Calculated properties

B2 ruthenium aluminide, Rh$_\text{Ru}$ center, 1/16 substitution by DFT (r2SCAN) => cell length a 2.982 Å, doped-site bond distance d$_{avg}$, averaged over the 8 nearest neighbours 2.590 Å, relative change in volume per atom -0.049 %
Ti$_{2}$InN MAX phase by DFT (r2SCAN) => cell length a 3.070 Å, cell length c 14.02 Å; vs lab value: a = 3.077, c = 14.021 Å (powder, X-ray diffraction)
TaMoS$_{3}$Se in P$\bar{3}$m1 by r2SCAN+rVV10 => cell length a 3.283 Å, cell length c 25.03 Å
ZrTa$_{2}$Ir$_{2}$Ga$_{2}$ intermetallic in R$\bar{3}$m by DFT (r2SCAN) => cell length a 4.322 Å, cell length c 23.59 Å, ρ$_{calc}$ 12.75 g cm⁻³, mean NN distance 2.647 Å, minimum interatomic distance 2.599 Å